{"formula": "Ga3As2Sb", "sg": "No. 156", "xc": "RPBE", "mean atomic volume [Å³/atom]": 27.3}
{"formula": "PdCo", "sg": "No. 166", "xc": "PBE", "mean atomic volume [Å³/atom]": 13.4}
{"formula": "TiCsI3", "sg": "No. 221", "xc": "SevenNet-l3i5 (machine-learned potential)", "mean atomic volume [Å³/atom]": 39.8}
{"formula": "PtPd2MgN3F3", "sg": "No. 6", "xc": "PET-MAD-S 1.6 (machine-learned potential)", "mean atomic volume [Å³/atom]": 12.8}
{"formula": "TaWSi4", "sg": "No. 65", "xc": "PET-OMat-S (machine-learned potential)", "mean atomic volume [Å³/atom]": 14.2}
{"formula": "Ag3PS4", "sg": "No. 31", "experiment": "volume 21.32 Å³/atom (diffraction)", "xc": "PBEsol", "mean atomic volume [Å³/atom]": 20.6}
{"formula": "Bi3SbTe6", "sg": "No. 8", "xc": "PET-OMAD-S+D3(BJ) (machine-learned potential)", "mean atomic volume [Å³/atom]": 31.1}
{"formula": "Ti", "sg": "Fm-3m", "experiment": "Ti (P63/mmc): volume 17.66 Å³/atom (diffraction)", "xc": "PBE", "mean atomic volume [Å³/atom]": 17.4}